{"formula": "Al₂GaInP₄", "sg": "#156", "xc": "PBE+D3(BJ)", "calculated maximum bandgap in the neighbourhood of the Fermi energy [eV]": 1.137, "calculated energy gap between occupied and unoccupied states [eV]": 1.137}
{"formula": "VSnSe4", "sg": "P2/m", "xc": "rev-vdW-DF2", "lattice parameter a [angstrom]": 5.776, "b-axis lattice constant [angstrom]": 3.569, "length of lattice vector c [angstrom]": 6.727, "β (conventional cell) [°]": 92.30}
{"formula": "As₂Ga₃In₃Sb₄", "sg": "#8", "xc": "DFT-PBE", "atomic volume [A^3/atom]": 30.9}
{"formula": "wurtzite-derived N₂SiZn", "xc": "MACE-MPA-0 (machine-learned potential)", "formation energy [eV atom⁻¹]": -0.84}
{"formula": "O₃PbSi", "sg": "#221", "experimental value": "O3PbSi (P2/c): volume = 14.79 Å³/atom (diffraction)", "xc": "SevenNet-0 (machine-learned potential)", "atomic volume [A^3/atom]": 10.5}
{"formula": "ordered Sb₂Se₀.₅Te₂.₅(010) surface", "sg": "#12", "case": "4.2-Å-thick slab", "xc": "DFT-HSE06", "EA [eV]": 3.49}
{"formula": "ordered Sc₀.₅In₀.₅N", "sg": "#38", "case": "neutral scandium on the indium site (site 2 of 3), 24-atom simulation cell, with respect to the elemental phases", "xc": "MACE-MPA-0+D3(BJ) (machine-learned potential)", "E_form [eV]": -4.65}
{"formula": "Sb₂Se₃", "case": "neutral vacancy on the selenium sublattice (site 2 of 3) in a sheet, 30-atom supercell", "xc": "HSE06@PBE", "calculated maximum bandgap in the neighbourhood of the Fermi energy [eV]": 0.990, "calculated energy gap between occupied and unoccupied states [eV]": 0.990}